Calculations on TlSmTe₂ (space group R-3m) with DFT-PBEsol yield a DOS within ~0.2 eV of EF of 2.614 states/eV per atom, an average electron speed at the Fermi level of 0.751 10⁵ m/s, a DOS spin polarization near EF of 90.69 % and a largest on-site spin moment of 5.315 Bohr magnetons.
Calculations on Sc₄BP₂ (space group I4/mmm) with hybrid DFT (HSE06) yield a DOS within ~0.2 eV of EF of 0.443 states/eV per atom.
Calculations on Ru₃Ti₅ (space group P4/mmm) (ε_biax = +1.6% in the (100) plane) with optB88-vdW yield a DOS within ~0.2 eV of EF of 0.736 states/eV per atom.
Calculations on Ni₅Ir (space group P-62m) (under 8 GPa) with DFT (r2SCAN) yield a DOS within ~0.2 eV of EF of 1.177 states/eV per atom, a DOS spin polarization near EF of -72.08 % and a largest on-site spin moment of 0.841 Bohr magnetons.
With DFT (r2SCAN), we obtain for Ga₃NiCo₂ (space group P4/mmm) a DOS within ~0.2 eV of EF of 0.456 states/eV per atom.
With DFT (r2SCAN), we obtain for SnMn₃ (space group P6₃/mmc) (under 6 GPa) a DOS within ~0.2 eV of EF of 0.695 states/eV per atom, a DOS spin polarization near EF of -38.16 % and a largest on-site spin moment of 3.639 Bohr magnetons. Experimentally, SnMn3 (P63/mmc) at ambient pressure has an ordered moment of 3 μB (for Mn, by neutron diffraction).
Calculations on VGe2 (space group P6222) with MGGAC (remark: doubtful: the average over energy may be far from the value at the Fermi level itself, and can even change the other way) yield a DOS within ~0.2 eV of EF of 0.552 states/eV per atom.
With DFT (r2SCAN), we obtain for Ir₃MnSc₂ (space group P-3m1) a DOS within ~0.2 eV of EF of 0.334 states/eV per atom, a DOS spin polarization near EF of 41.26 % and a largest on-site spin moment of 3.982 Bohr magnetons.
With rMS-RPBEl, we obtain for TiRb₂Br₅ (space group P4/mmm) a DOS within ~0.2 eV of EF of 0.362 states/eV per atom, a DOS spin polarization near EF of 100 % and a largest on-site spin moment of 0.907 Bohr magnetons.
Calculations on Al₄CuPt₂ (space group I4/mmm) (lattice fixed to that of Co₂CuAl₄) with DFT (r2SCAN) yield a DOS within ~0.2 eV of EF of 0.295 states/eV per atom, a polycrystalline shear modulus in the Voigt-Reuss-Hill approximation of 84.92 GPa, an E_VRH of 226.1 GPa, a single-crystal elastic constant C13 of 186.4 GPa, a single-crystal elastic constant C33 of 284.2 GPa and a single-crystal elastic constant C44 of 114.5 GPa.
Calculations on V₂TaC₂ (space group P6₃/mmc) with DFT (LDA) yield a DOS within ~0.2 eV of EF of 0.775 states/eV per atom.
With DFT (r2SCAN), we obtain for RuCuCe₂Si₂ (space group P-4m2) (remark: doubtful: the cell isn't fully relaxed) a DOS within ~0.2 eV of EF of 1.443 states/eV per atom, a DOS spin polarization near EF of 66.84 % and a largest on-site spin moment of 1.001 Bohr magnetons.
Calculations on FeTe (space group P6₃/mmc) with DFT (r2SCAN) yield a DOS within ~0.2 eV of EF of 0.852 states/eV per atom, an average electron speed at the Fermi level of 3.580 10⁵ m/s, a DOS spin polarization near EF of -42.62 % and a largest on-site spin moment of 2.846 Bohr magnetons. As measured, FeTe (P4/nmm) has an ordered moment of 2.3 μB (for Fe, approximate).
Calculations on Fe₅Ge (space group P-3m1) (lattice fixed to that of Fe₅Sn) with DFT-PBEsol yield a DOS within ~0.2 eV of EF of 0.878 states/eV per atom, a DOS spin polarization near EF of -31.57 %, a largest on-site spin moment of 2.498 Bohr magnetons, a magnetocrystalline anisotropy energy (MAE, easy axis positive) of 0.088 meV/atom, a magnetocrystalline anisotropy energy density (positive for an easy axis) of 1.142 MJ/m³ and an orbital moment of the most magnetic element of 0.062 Bohr magnetons.
Calculations on NiMo₂Nb (space group R-3m) with r2SCAN+rVV10 yield a DOS within ~0.2 eV of EF of 0.919 states/eV per atom and an average electron speed at the Fermi level of 4.151 10⁵ m/s.
With LDA+SOC, we obtain for In₂Te (space group P6₃/mmc) a DOS within ~0.2 eV of EF of 0.285 states/eV per atom.